Rh3Pt intermetallic [Pm-3m] by WC → average volume per atom 14.0 Å^3/atom
delta-TaNO, under biaxial strain of -4.5% in the (001) plane by r²SCAN → average volume per atom 12.8 Å^3/atom [lab value: unstrained TaNO (P21/c): volume 10.76 Å³/atom (diffraction)]
LaS2 [C2/m] by r²SCAN → average volume per atom 26.1 Å^3/atom [lab value: LaS2 (Pnma): volume 22.93 Å³/atom (diffraction)]
HfWCu intermetallic [P4/nmm] by AM05 → average volume per atom 15.8 Å^3/atom
K2AuCuS2 (potassium gold copper sulfide) [C2/m] by r2SCAN+D3(BJ) → average volume per atom 27.7 Å^3/atom
BaZrCu intermetallic [P4/nmm] by BLYP → average volume per atom 29.6 Å^3/atom
ordered Ba0.5Sr1.5Zn [P4mm] by PBEsol+D3(BJ) → average volume per atom 34.1 Å^3/atom
VWPt6 [P-6m2] by LDA → average volume per atom 14.6 Å^3/atom
Mn4AlC (manganese aluminum carbide) [I422] by r²SCAN → average volume per atom 9.9 Å^3/atom
SrMgZnGa2 intermetallic [I-4m2], under biaxial strain of -0.75% in the (110) plane by r²SCAN → average volume per atom 21.7 Å^3/atom
CaGa2Te4 (calcium gallium telluride) [P-42m] by PET-OMat-S (machine-learned potential) → average volume per atom 37.7 Å^3/atom
ordered In2As0.5P0.5Bi [I-4] by PBEsol → average volume per atom 31.8 Å^3/atom
ScZrSi2Sb2 [P4mm] by optB86b-vdW → average volume per atom 20.4 Å^3/atom
Cs2KAuF6 [Fm-3m] by LDA → average volume per atom 18.2 Å^3/atom
Al2AgAsSe2 [I-4m2] by r²SCAN → average volume per atom 24.1 Å^3/atom
Pd3In intermetallic [Pm-3m], +1% [001] uniaxial strain by TPSS → average volume per atom 16.0 Å^3/atom
BiSBr [P21/m] by PET-MAD-S 1.6+D3(BJ) (machine-learned potential) → average volume per atom 30.8 Å^3/atom [lab value: BiSBr (Pnma): volume 26.00 Å³/atom (diffraction)]
Y2PdSi [Amm2] by HSE06 → average volume per atom 22.5 Å^3/atom
Sr3AsBr3 [Pm-3m] by SG4 → average volume per atom 34.0 Å^3/atom
ordered Cs3Au2Br0.5Cl0.5 [I4/mmm] by MACE-MPA-0 (machine-learned potential) → average volume per atom 40.5 Å^3/atom
Cs4HFBr2 [P2/m] by SevenNet-0 (machine-learned potential) → average volume per atom 41.2 Å^3/atom
Zr2N2O [I4/mmm], under biaxial strain of +1.6% in the (001) plane by SevenNet-l3i5 (machine-learned potential) → average volume per atom 18.6 Å^3/atom
CdY2Ag [P4/mmm], +2.4% biaxial strain in the (001) plane by PBEsol → average volume per atom 24.5 Å^3/atom
CuNi2Co3 intermetallic [P4/mmm] by PBEsol → average volume per atom 10.6 Å^3/atom